DFT results

ZrW3O8 in P1 | DFT (PBEsol) | mean atomic volume 10.5 A^3/atom
NbSi$_{3}$C$_{4}$ in P3m1 | PET-OMAD-S (machine-learned potential) | mean atomic volume 11.3 A^3/atom
α-Ga2O3 in R-3c | SevenNet-0 (machine-learned potential) | mean atomic volume 10.1 A^3/atom [experiment: Ga2O3 (C2/m): volume 10.44 Å³/atom (273 K, diffraction)]
ZnAl in Cm | DFT (PBEsol) | mean atomic volume 15.3 A^3/atom
BaCd$_{2}$S$_{3}$ in Cmmm | AM05 | mean atomic volume 27.2 A^3/atom
NiAsS in Immm | PET-OMat-S (machine-learned potential) | mean atomic volume 18.4 A^3/atom [experiment: NiAsS (P213): volume 15.28 Å³/atom (diffraction)]
Co4GeSi3 in R3, +1.5% uniaxial strain along [0001] | MACE-MPA-0 (machine-learned potential) | mean atomic volume 11.2 A^3/atom
Ca$_{4}$BiI$_{5}$ in I4/mmm | PBE+D3(BJ) | mean atomic volume 40.8 A^3/atom